First-principles data

Crystal; Symmetry; Case; Theory; Remark; Average volume per atom [Å^3/atom]; experiment
Ca2ZnNSb; P2_1/m; (100) plane strained biaxially by -1%; optB88-vdW; -; 21.7; -
TlSnSbBr6; P312; (0001) plane strained biaxially by -1.2%; PET-OMAD-S (machine-learned potential); -; 36.5; -
Ce2NiRh5B2; I4/mmm; -; MACE-MPA-0 (machine-learned potential); -; 14.8; -
Pt3Fe4; R3; -; r2SCAN+rVV10; -; 13.6; -
SmCoGe; P4/nmm; -; GGA-PBEsol; -; 18.4; -
Ni4PdAl3; P4/mmm; -; PET-OMat-S (machine-learned potential); -; 12.3; -
LiGaCl4; I-4; -; HSE; -; 29.3; -
RbGdS2; P6_3/mmc; -; HSE; -; 28.0; RbGdS2 (R-3m): volume 27.71 Å³/atom (293 K, diffraction)
GeSi10C5; P3m1; at 8 GPa; GGA-PBEsol; -; 12.0; -
MgPb3TeS2Se; P1; under 1 GPa; HSE; -; 26.9; -
Li2CaZrAs4; P4mm; (110) plane strained biaxially by -0.75%; optB88-vdW; -; 19.3; -
Ru3Co2Rh3; Pmm2; under 2.5 GPa; BEEF-vdW; doubtful; 13.3; -
K5AgO2Se; P4/mmm; -2% axial strain in the [001] direction; r²SCAN; -; 28.1; -
Ti2NbGe2; P4/mbm; -; HSE; -; 16.0; -
Ag2HgPbS2Te2; Aem2; -; GGA-PBEsol; -; 28.8; -
NOCl; Pnma; at 3 GPa; HSE06+D3; -; 16.0; -
Ru2AgCu3; Amm2; -1.5% axial strain in the [001] direction; r²SCAN; -; 13.3; -
LaPS; Pnma; +3% uniaxial strain along [100]; r²SCAN; -; 23.7; -
Au6In2Ag; C2/m; -; GGA-PBEsol; -; 18.0; -
tetragonal CrB; I41/amd; at 15 GPa; r²SCAN; -; 7.9; CrB (Cmcm) at ambient pressure: volume 8.50 Å³/atom (diffraction)
BaPbAu2As2; P-3m1; -; r²SCAN; -; 25.5; -
2H-WSSe; -; -; r2SCAN+rVV10; -; 19.2; -
ordered NiSe1.5S0.5; Cm; -; rev-vdW-DF2; -; 17.2; -
ErAgTe2; P-421m; at 2 GPa; CHGNet 0.3.0 (machine-learned potential); doubtful: it relaxed to a cell whose proportions differ from the given one's by over 8%; 28.6; -